Simulation summary

Within r²SCAN, Ra(OH)Cl (space group No. 62) is found to have a computed band gap E_g of 5.32 eV.
Within r²SCAN, iridium(III) sulfate (space group No. 148) is found to have a computed band gap E_g of 2.44 eV.
Na(NH3)2Br (space group No. 15) was studied in HSE06, where its computed band gap E_g equals 5.29 eV.
EuCu2SiS4 (space group No. 121) was studied in r²SCAN, where its computed band gap E_g equals 0.76 eV. In experiments on EuCu2SiS4 (P3121), the band gap is 2.36 eV.
Within HSE06, CsNdCr2O8 (space group No. 13) (remark: 4f levels left out) is found to have a computed band gap E_g of 4.39 eV.
Within HSE06, VFeNiAl (space group No. 216) is found to have a computed band gap E_g of 0.00 eV.
NiRuSi2 (space group P21) was studied in HSE06, where its computed band gap E_g equals 0.00 eV.
Within r²SCAN, Cs2Sn(IO3)6 (space group No. 148) is found to have a computed band gap E_g of 3.74 eV.